DFT results

According to hybrid DFT (HSE06), La2SiO4Se (Pbcm) has a calculated band gap of 3.8 eV.
At the a calculation of effective masses (r2SCAN on HSE06's structure, without spin-orbit coupling) level, GaInO$_3$ II shows a mean hole mass of 2.65 mₑ, a density-of-states mass of the electrons of 0.23 mₑ, an electron mass in the lightest direction of 0.22 mₑ, an electron mass in the heaviest direction of 0.23 mₑ, an electrons' distance to the next band at their edge of 2.34 eV and a density-of-states mass of the holes of 7.90 mₑ.
At the DFT (r2SCAN) level, NaOs$_2$P$_2$ (I4/mmm) shows a volume of 16 Å³ per atom.
According to DFT (r2SCAN), NiPt$_3$S$_4$ (Cmmm) has an energy of formation of -0.5 eV per atom.
At the hybrid DFT (HSE06) level, O$_4$Pb$_2$Th (I4/mmm) shows a band gap by HSE06 of 2.82 eV.
At the r2SCAN+rVV10 level, Li$_2$O$_9$Si$_4$ (P4$_2$) shows a calculated least direct gap of 6.10 eV.
According to at 0 K, r2SCAN, B$_3$Ca$_5$FO$_9$ (Cm) has a largest clamped Pockels coefficient r of 1.79 pm/V, a largest clamped n³r of 8.6 pm/V and a clamped n³r over the permittivity along the field in the best direction of 0.98 pm/V.
At the r2SCAN+rVV10 level, B$_2$IrMo$_2$ (Immm) shows a density of 12.02 g/cm³, an energy above competing phases of 51 meV/atom, a cohesive energy of 6.87 eV/atom and a states at Fermi level of 0.45 per eV per atom.
According to hybrid DFT (HSE06), cubic perovskite BaF$_3$Li (remark: without LO-TO splitting) has a top optical phonon of 360 cm⁻¹.
According to DFT (r2SCAN), LiAcSbH (P3m1) (remark: without LO-TO splitting) has a top optical phonon of 740 cm⁻¹.
According to DFT (PBEsol), AgI$_6$Rb$_2$Rh (P-3m1) has a calculated band gap of 0.8 eV.
At the DD-r2SCANH with spin-orbit coupling level, smithsonite (ZnCO3) (R-3c) shows a calculated band gap of 7.7 eV.
At the r2SCAN+U level, K3CoF6 (Fm-3m) shows a volume of 16 Å³ per atom.
At the Boltzmann equation in r2SCAN level, SrLaBr5 (P21/c) (temperature: 300) shows a mean lattice thermal conductivity in r2SCAN at 300 K of 0.56 W/(m K), a lattice thermal conductivity in its worst direction at 300 K by the Boltzmann equation in r2SCAN of 0.51 W/(m K), a ratio of the best direction's lattice thermal conductivity to the worst's at 300 K by the Boltzmann equation in r2SCAN of 1.21, a mean width of the phonons, as a share of their frequency, at 300 K by the Boltzmann equation in r2SCAN of 5.5 % and a share of the lattice thermal conductivity that is tunnelling between modes at 300 K by the Boltzmann equation in r2SCAN of 46 %.
At the DFT (r2SCAN) level, AuCa$_3$N (Pm-3m) shows an energy of formation of -0.8 eV per atom.
According to r2SCAN+rVV10, O$_3$PoRa (I4/mcm) has a density of 9.26 g/cm³, an energy above competing phases of -50 meV/atom, a cohesive energy of 4.52 eV/atom and a states at Fermi level of 0.00 per eV per atom.
At the DFT (r2SCAN) level, Ba2Mn2SbAsF2 (Pmma) shows a mean electron mass of 2.32 electron masses.
At the DFT (r2SCAN) level, Ca$_2$H$_4$Pd (I4/mmm) shows a phonon-limited resistivity at 300 K along the best direction in r2SCAN of 14.39 μΩ cm, a ratio of the highest to the lowest resistivity by direction in r2SCAN of 1.57, a phonon-limited resistivity at 77 K by Ziman's formula in r2SCAN of 0.88 μΩ cm, a rise of the phonon-limited resistivity with temperature at 300 K in r2SCAN of 0.60 % per K, a Drude lifetime of the electrons at 300 K in r2SCAN of 14.0 fs and a plasma energy in r2SCAN of 4.63 eV.
At the DFT (r2SCAN) level, RaIrSb (P213) (wavelength: 633, thickness: 10) shows a least plasma energy over polarisations of 2.32 eV, a reflectance at 633 nm of 42 %, a plasmonic quality −ε1/ε2 at 633 nm of 0.00, a lightness L* of 76, a redness a* of -7 and a yellowness b* of 2.
At the DFT (r2SCAN) level, ullmannite (NiSSb) shows a width of the clear window above the lowest plasmon of 0.00 eV, a width of the hyperbolic range of photon energy of 0.00 eV, a lightness L* of 72, a least plasma energy over polarisations of 2.47 eV and a plasmonic quality −ε1/ε2 at 633 nm of 0.00.
At the DD-r2SCANH with spin-orbit coupling level, RbAg3S2 (P-3m1) shows a calculated band gap of 3.2 eV.
According to r2SCAN+rVV10, I$_{12}$Li$_2$MnZr$_2$ (P-31m) (remark: the magnetic order is undecided) has a largest atomic moment of 4.48 μB, a magnetisation of 0.00 T and a lead of parallel spins over the best other order of 0.0 meV per magnetic atom.
At the HSE06 with spin-orbit coupling level, Ge$_3$I$_5$TeTl (Pm) shows a band gap with spin-orbit coupling in HSE06 of 1.70 eV, a spin splitting at the valence edge in HSE06 of 15 meV, a Rashba coefficient of the valence edge in HSE06 of 0.21 eV Å, a share of the valence edge's spins on one axis in HSE06 of 97 %, an overall share of the valence edge's spins on one axis in HSE06 of 97 % and a spin splitting at the conduction edge in HSE06 of 3 meV.
At the DFT (PBEsol) level, AlInPt (R-3m) (wavelength: 633, thickness: 10) shows a least plasma energy over polarisations of 7.46 eV, a ratio of the second-greatest to the greatest of the three principal plasma energies of 1, a reflectance at 633 nm of 83 %, a plasmonic quality −ε1/ε2 at 633 nm of 2.67, a lightness L* of 84 and a redness a* of 9.
According to DFT (r2SCAN), CsLa3O5 (R3m) has an energy of formation of -2.9 eV per atom.
At the DFT (r2SCAN) level, AgGaPt$_2$ (I4/mcm) shows a net moment of 0.0 μB per atom.
According to DFT (r2SCAN), Ca$_7$Mg$_5$O$_{24}$Te$_4$ (P1) (remark: without LO-TO splitting) has a top optical phonon of 751 cm⁻¹.
At the DFT (r2SCAN) level, OV (Pmmn) shows a volume of 10 Å³ per atom. In the lab, OV (Fm-3m) shows a volume of 8.74 Å³/atom (diffraction).
According to r2SCAN+rVV10, GaN$_4$NaSi$_2$ (Pc) has a volume of 11 Å³ per atom.
At the r2SCAN, from the optical spectrum level, Ca$_2$LiPt (Fm-3m) shows a plasma energy of the free electrons of 4.06 eV.
According to r2SCAN+rVV10, BiRbSr (Pnma) has a lattice thermal conductivity in its worst direction at 300 K by the Boltzmann equation in r2SCAN of 0.69 W/(m K), a share of the lattice thermal conductivity that is tunnelling between modes at 300 K by the Boltzmann equation in r2SCAN of 7 %, a mean width of the phonons, as a share of their frequency, at 300 K by the Boltzmann equation in r2SCAN of 1.7 %, a ratio of the best direction's lattice thermal conductivity to the worst's at 300 K by the Boltzmann equation in r2SCAN of 1.75, a free path beyond which half of the heat is carried at 300 K by the Boltzmann equation in r2SCAN of 22.2 nm and a mean lattice thermal conductivity with one isotope of each element at 300 K by the Boltzmann equation in r2SCAN of 0.97 W/(m K).
According to r2SCAN+rVV10 with independent particles and HSE06's gap, As$_3$BrHg$_2$ (C2/c) has an absorption coefficient at 1310 nm of 0.00 per μm.